At the r²SCAN+rVV10 level, the LiAl$_{5}$(0001) surface (P6/mmm, hexagonal) (remark: perhaps lowered by a distortion) shows a surface energy of 0.80 J m-2.

At the r²SCAN+rVV10 level, Na$_{2}$Hf$_{3}$Te$_{6}$ (C2/m, monoclinic) shows a bulk modulus B$_{0}$ of 35 GPa.

According to r²SCAN+rVV10, TlCe$_{2}$O$_{2}$ (I4/mmm, tetragonal) has a net magnetization of 0.00 μB/atom.

According to r²SCAN+rVV10, Sc$_{3}$C (R-3m, rhombohedral) has a formation enthalpy of -0.36 eV atom⁻¹.

According to r²SCAN, Y4ScN5 (I4/m) has a crystal density of 5.57 g/cm3, a ΔE vs. competing phases of 42 meV per atom and a cohesive energy per atom of 6.41 eV atom⁻¹.

At the r²SCAN level, Gd$_{3}$Y$_{3}$Fe$_{23}$ (R3m, rhombohedral) shows a net magnetization of 1.10 μB/atom. Experimentally, Gd3Y3Fe23 (Th6Mn23 type, Fm-3m) has a saturation moment per atom of 0.876 μB (powder, 4.2 K, Faraday magnetometry).

At the r²SCAN level, the (210) surface of AgSbTe (Pnma) shows a surface energy of 0.32 J m-2.

At the r²SCAN level, La4PtSi5O18 (P1) shows a formation enthalpy of -2.99 eV atom⁻¹.

At the r²SCAN level, Mo16CoNi31 (Fmm2) (remark: the magnetic order is undecided) shows a net magnetization of 0.00 μB/atom.

At the r²SCAN level, K$_{3}$AsSe$_{4}$ (Pnma, orthorhombic) shows a formation enthalpy of -0.98 eV atom⁻¹.

At the r²SCAN level, the (010) surface of FeCo6In3 (P21/m) shows a surface energy of 1.39 J m-2.

At the r²SCAN level, Li$_{4}$TiS$_{4}$ (I-42m, tetragonal) shows a volume per atom of 20.6 Å³ per atom.

According to r²SCAN, Dy$_{3}$CoGe$_{3}$ (C2/m, monoclinic) has a bulk modulus B$_{0}$ of 91 GPa.

According to r²SCAN, interstitial P in ZnHfN2 (P3m1) has a P binding energy (one added atom) of -4.40 eV, a volume change on inserting one P atom of 20.0 Å³ and a change in total magnetic moment of the cell on adding one P atom of 1 Bohr magnetons.

At the r²SCAN+rVV10 level, Th$_{5}$GeSe$_{4}$ (Immm, orthorhombic) (remark: 97% if the elements aren't told apart) shows a fractional area of the dominant set of symmetry-equivalent faces on the Wulff polyhedron of 64 %.

According to HSE06, K$_{2}$BaMg(PO$_{4}$)$_{2}$ (P-3m1, trigonal) has a theoretical minimum direct band gap of 7.42 eV, a crystal density of 3.83 g/cm3 and a ΔE vs. competing phases of 19 meV per atom.

According to r²SCAN, Sr$_{3}$Al$_{2}$P$_{4}$ (C2/c, monoclinic) has an ε$_{∞}$ (r2SCAN) of 7.31.

At the HSE06 level, CsCuO$_{2}$ (Cmcm, orthorhombic) shows a volume per atom of 22.1 Å³ per atom. Measurements on it find a volume of 21.59 Å³/atom (diffraction).

At the r²SCAN, harmonic level, A15 Nb$_{3}$Ga (Pm-3n, cubic) shows a min ω$_{opt}$(Γ) (r2SCAN, < 0 if imaginary) of -55 1/cm, a frequency of the top phonon branch at Γ at the r2SCAN level, ignoring LO-TO splitting of 200 1/cm, a lowest r2SCAN vibrational frequency among modes that double the unit cell (negative for an imaginary mode) of 26 1/cm, a largest-magnitude imaginary frequency in the r2SCAN phonon spectrum (shown as negative, 0 if none) of -55 1/cm and a r²SCAN maximum phonon frequency ω$_{max}$ of 207 1/cm.

At the r²SCAN level, the Ba$_{3}$Ru$_{2}$IrO$_{9}$(10-14) surface (R-3m, rhombohedral) shows a surface energy of 1.03 J m-2.

At the r²SCAN level, Ir$_{32}$O (P-43m, cubic) (spin polarisation off) shows a crystal density of 21.98 g/cm3, a cohesive energy per atom of 6.93 eV atom⁻¹ and a total DOS at the Fermi energy of 0.837 per eV per atom.

At the HSE06 level, Ca2Hf7O16 (R-3) shows a formation enthalpy of -3.57 eV atom⁻¹.

According to the study of a defect (r²SCAN, against HSE06's band edges), B at the Si position in 2H-silicon carbide has a dopant defect formation energy with E$_{F}$ at the centre of the gap of 1.35 eV.

At the r²SCAN level, LiTl2As (R3m) shows a volume per atom of 26.6 Å³ per atom.